According to PET-MAD-S 1.6 (machine-learned potential), InTiGa2 (space group P4/mmm, tetragonal) has a volume per atom of 17 A^3/atom.
According to GGA-PBEsol, NbPt (space group P4/mmm, tetragonal) has a volume per atom of 16 A^3/atom.
According to HSE06 hybrid DFT, SrPt3In2 (space group P6/mmm) has a volume per atom of 21 A^3/atom.
According to r2SCAN meta-GGA, HfZrZnIn (space group I4/mmm, tetragonal) (at 5 gigapascals) has a volume per atom of 19 A^3/atom.
In the lab, unstrained PdSb2 (Pa-3) shows a volume of 22.45 Å³/atom (diffraction). At the HSE06 hybrid DFT level, PdSb2 (space group Pnnm, orthorhombic) (-1.2% axial strain in the [010] direction) shows a volume per atom of 23 A^3/atom.
According to r2SCAN meta-GGA, AgZr2Sn (space group I4/mmm, tetragonal) has a volume per atom of 21 A^3/atom.
According to HSEsol, YNi4Sn (space group Cmmm, orthorhombic) has a volume per atom of 15 A^3/atom.
According to r2SCAN meta-GGA, GaAl2P3 (space group I-4m2, tetragonal) (at 1 gigapascals) has a volume per atom of 20 A^3/atom.
According to r2SCAN meta-GGA, Na2TaBiO6 (space group R3, rhombohedral) has a volume per atom of 12 A^3/atom.
According to r2SCAN meta-GGA, Cs2TeI4 (space group I4/mmm, tetragonal) has a volume per atom of 54 A^3/atom.
As measured, unstrained NbO (Pm-3m) has a volume of 12.44 Å³/atom (diffraction). At the HSE06 hybrid DFT level, NbO (space group Pm-3m, cubic) (-1% axial strain in the [111] direction) shows a volume per atom of 12 A^3/atom.
In the lab, MgHN (P6/m) shows a volume of 11.87 Å³/atom (300 K, diffraction). According to GGA-PBEsol, MgHN (space group Ama2, orthorhombic) has a volume per atom of 10 A^3/atom.
According to GGA-PBEsol, TaAu (space group P4/nmm, tetragonal) has a volume per atom of 17 A^3/atom.
According to HSE06+D3(BJ), WReS4 (space group P-6m2, hexagonal) has a volume per atom of 17 A^3/atom.
At the HSE12 level, Zr3ScAg4 (space group I4mm) shows a volume per atom of 20 A^3/atom.
At the GGA-PBEsol level, Cd5Sn3Se8 (space group R-3m, rhombohedral) (+1.5% (0001) biaxial strain) shows a volume per atom of 24 A^3/atom.
According to r²SCANh, beta-Ge3N4 (space group P63/m) has a volume per atom of 12 A^3/atom.
When unstrained V2O3 (R-3c) is measured, the volume is 9.88 Å³/atom (diffraction). At the PET-OMat-S (machine-learned potential) level, corundum-type V2O3 (space group R-3c) (-3.6% biaxial strain in the (10-10) plane) shows a volume per atom of 10 A^3/atom.
At the HSE06 hybrid DFT level, InGa3NAs3 (space group Pm, monoclinic) shows a volume per atom of 21 A^3/atom.
According to N12, Hf2SnSb3 (space group P-4m2) has a volume per atom of 23 A^3/atom.
According to GGA-PBEsol, MgCd2Zn2O5 (space group R3m, rhombohedral) (+1% (10-10) biaxial strain) has a volume per atom of 13 A^3/atom.
According to HSE06 hybrid DFT, SnGe (space group C2/m) (at 2 GPa) has a volume per atom of 28 A^3/atom.
According to GFN1-xTB (tight binding), GeSi3 (space group Pmmn, orthorhombic) (+3% (001) biaxial strain) has a volume per atom of 23 A^3/atom.
At the HSE03 level, Y4Ti4Si3Ge (space group I4mm, tetragonal) shows a volume per atom of 21 A^3/atom.